First-principles data

Formula & Space group & Case & Theory & Remark & Result & measured \\
\hline
tetragonal LuLaSb₂ & P4/mmm & - & DFT (r2SCAN) & - & elastic constant C33 143.4 GPa; elastic constant C44 25.02 GPa; Poisson's ratio (Hill average) 0.244; longitudinal speed of sound in a polycrystal 3.865 km/s; transverse speed of sound in a polycrystal 2.250 km/s; elastic Debye temperature 234.2 K & - \\
tetragonal GaNiCo₂ & P4/mmm & cell parameters taken from Pt₂NiGa & DFT-PBEsol & - & elastic constant C33 68.21 GPa; elastic constant C44 62.84 GPa; largest spin moment on one atom 1.441 μB & - \\
tetragonal Ni₂ZrSc₃ & P4/mmm & - & DFT-PBEsol & - & elastic constant C33 106.6 GPa; elastic constant C44 49.97 GPa; Poisson's ratio (Hill average) 0.335; longitudinal speed of sound in a polycrystal 5.172 km/s; transverse speed of sound in a polycrystal 2.577 km/s; elastic Debye temperature 330.6 K & - \\
tetragonal In₂CaSb & P4/mmm & cell parameters taken from CaIn₂Bi & DFT-PBEsol & - & elastic constant C33 45.09 GPa; elastic constant C44 12.65 GPa; Poisson's ratio (Hill average) 0.341; longitudinal speed of sound in a polycrystal 2.914 km/s; transverse speed of sound in a polycrystal 1.432 km/s; elastic Debye temperature 159.6 K & - \\
α-quartz GeO₂ & - & - & WC & - & elastic constant C33 114.1 GPa; elastic constant C44 23.75 GPa; Poisson's ratio (Hill average) 0.293; longitudinal speed of sound in a polycrystal 3.950 km/s; transverse speed of sound in a polycrystal 2.138 km/s; elastic Debye temperature 300.2 K & C33 = 118.8 GPa (single crystal, Brillouin scattering), C44 = 37 GPa (single crystal, Brillouin scattering), longitudinal speed of sound = 4.1 km/s (α-quartz, polycrystal), transverse speed of sound = 2.55 km/s (α-quartz, polycrystal); GeO2 (amorphous): Debye temperature = 307 K (from elastic constants, sound velocities); GeO2 (amorphous, vitreous): Poisson's ratio = 0.197 (298 K) \\
rhombohedral MoFe₃Nb₂ & R3̄m & - & DFT-PBEsol & - & elastic constant C33 421.8 GPa; elastic constant C44 86.67 GPa; Poisson's ratio (Hill average) 0.322; longitudinal speed of sound in a polycrystal 6.535 km/s; transverse speed of sound in a polycrystal 3.349 km/s; elastic Debye temperature 470.2 K & - \\
KZnP & P-6m2 & on the lattice of RbZnP & BEEF-vdW & - & elastic constant C33 40.77 GPa; elastic constant C44 8.94 GPa; Poisson's ratio (Hill average) 0.213; longitudinal speed of sound in a polycrystal 4.452 km/s; transverse speed of sound in a polycrystal 2.688 km/s; elastic Debye temperature 292.9 K & - \\
rhombohedral BiCs₆SbS₆ & R3m & - & DFT-PBEsol & - & elastic constant C33 35.11 GPa; elastic constant C44 7.50 GPa; median energy of the optical transitions 5.607 eV; Poisson's ratio (Hill average) 0.349; longitudinal speed of sound in a polycrystal 2.000 km/s; transverse speed of sound in a polycrystal 0.962 km/s & - \\
rhombohedral InBiCl₆ & R3̄ & - & vdW-DF-cx & - & elastic constant C33 43.28 GPa; elastic constant C44 19.87 GPa; Poisson's ratio (Hill average) 0.280; longitudinal speed of sound in a polycrystal 3.369 km/s; transverse speed of sound in a polycrystal 1.863 km/s; elastic Debye temperature 207.6 K & - \\
Ba2Sr2SiGe & P-4m2 & - & DFT (r2SCAN) & - & elastic constant C33 57.41 GPa; elastic constant C44 9.68 GPa; Poisson's ratio (Hill average) 0.275; longitudinal speed of sound in a polycrystal 3.444 km/s; transverse speed of sound in a polycrystal 1.917 km/s; elastic Debye temperature 185.4 K & - \\
tetragonal PdRhP & P4/nmm & - & DFT (r2SCAN) & - & elastic constant C33 350.7 GPa; elastic constant C44 36.55 GPa; Poisson's ratio (Hill average) 0.348; longitudinal speed of sound in a polycrystal 5.296 km/s; transverse speed of sound in a polycrystal 2.554 km/s; elastic Debye temperature 351.4 K & - \\
tetragonal Bi₂Sr₄O & I4mm & - & DFT (r2SCAN) & - & elastic constant C33 50.70 GPa; elastic constant C44 24.54 GPa; Poisson's ratio (Hill average) 0.217; longitudinal speed of sound in a polycrystal 3.531 km/s; transverse speed of sound in a polycrystal 2.123 km/s; elastic Debye temperature 220.7 K & - \\
hexagonal CdSe & P6₃/mmc & - & optB88-vdW & - & elastic constant C33 109.1 GPa; elastic constant C44 8.18 GPa; Poisson's ratio (Hill average) 0.399; longitudinal speed of sound in a polycrystal 3.491 km/s; transverse speed of sound in a polycrystal 1.430 km/s; elastic Debye temperature 166.7 K & CdSe (P63mc): Poisson's ratio = 0.37, longitudinal speed of sound = 3.63 km/s, transverse speed of sound = 1.54 km/s (single crystal, 300 K, piezoelectrically active shear mode), Debye temperature = 181 K \\
hexagonal Au₃Nb₄ & P6/mmm & - & hybrid DFT (HSE06) & - & elastic constant C33 321.2 GPa; elastic constant C44 77.34 GPa; Poisson's ratio (Hill average) 0.346; longitudinal speed of sound in a polycrystal 4.646 km/s; transverse speed of sound in a polycrystal 2.256 km/s; elastic Debye temperature 289.4 K & - \\
rhombohedral ZrHf₅Se₃ & R3 & - & DFT (r2SCAN) & - & elastic constant C33 230.4 GPa; elastic constant C44 89.49 GPa; Poisson's ratio (Hill average) 0.328; longitudinal speed of sound in a polycrystal 4.131 km/s; transverse speed of sound in a polycrystal 2.091 km/s; elastic Debye temperature 252.4 K & - \\
Ca4NiSe6 & R-3c & - & DFT (r2SCAN) & - & elastic constant C33 69.64 GPa; elastic constant C44 11.36 GPa; longitudinal speed of sound in a polycrystal 3.545 km/s & - \\
Rb2CdTiO4 & I-4 & on the lattice of K2CdTiO4 & hybrid DFT (HSE06) & doubtful: it relaxed to a cell whose proportions differ from the given one's by over 8% & elastic constant C33 53.59 GPa; elastic constant C44 19.89 GPa; Poisson's ratio (Hill average) 0.414; longitudinal speed of sound in a polycrystal 4.002 km/s; transverse speed of sound in a polycrystal 1.536 km/s; elastic Debye temperature 198.5 K & - \\
PbB2S4 & I422 & - & DFT (r2SCAN) & - & elastic constant C33 167.7 GPa; elastic constant C44 25.65 GPa; Poisson's ratio (Hill average) 0.269; longitudinal speed of sound in a polycrystal 4.544 km/s; transverse speed of sound in a polycrystal 2.553 km/s; elastic Debye temperature 315.2 K & - \\
RbNiO6I & P312 & - & DFT (r2SCAN) & - & elastic constant C33 64.46 GPa; elastic constant C44 15.61 GPa; Poisson's ratio (Hill average) 0.284; longitudinal speed of sound in a polycrystal 4.806 km/s; transverse speed of sound in a polycrystal 2.639 km/s; elastic Debye temperature 353.1 K & - \\
trigonal CdB₂C₈N₈ & P3̄m1 & - & r2SCAN+D3(BJ) & - & elastic constant C33 31.21 GPa; elastic constant C44 5.28 GPa; Poisson's ratio (Hill average) 0.344 & - \\
hexagonal ordered Si₀.₅Ge₀.₅ & P6₃mc & - & DFT (r2SCAN) & - & elastic constant C33 193.1 GPa; elastic constant C44 55.08 GPa; Poisson's ratio (Hill average) 0.199; Vickers hardness (empirical estimate) 9.626 GPa; longitudinal speed of sound in a polycrystal 6.570 km/s; transverse speed of sound in a polycrystal 4.029 km/s & - \\
tetragonal ZrGd₃O & P4̄m2 & - & DFT-PBEsol & - & elastic constant C33 116.3 GPa; elastic constant C44 52.69 GPa; largest spin moment on one atom 6.944 μB; Poisson's ratio (Hill average) 0.280; longitudinal speed of sound in a polycrystal 3.908 km/s; transverse speed of sound in a polycrystal 2.161 km/s & - \\
tetragonal AlAgGeSe₄ & I4̄ & - & DFT (r2SCAN) & - & elastic constant C33 52.04 GPa; elastic constant C44 27.36 GPa; Poisson's ratio (Hill average) 0.281; longitudinal speed of sound in a polycrystal 3.541 km/s; transverse speed of sound in a polycrystal 1.953 km/s; elastic Debye temperature 220.4 K & - \\
tetragonal Ni₂PtPdW₂ & P4mm & - & DFT-PBEsol & - & elastic constant C33 347.1 GPa; elastic constant C44 137.8 GPa; Poisson's ratio (Hill average) 0.335; longitudinal speed of sound in a polycrystal 5.025 km/s; transverse speed of sound in a polycrystal 2.506 km/s; elastic Debye temperature 351.3 K & - \\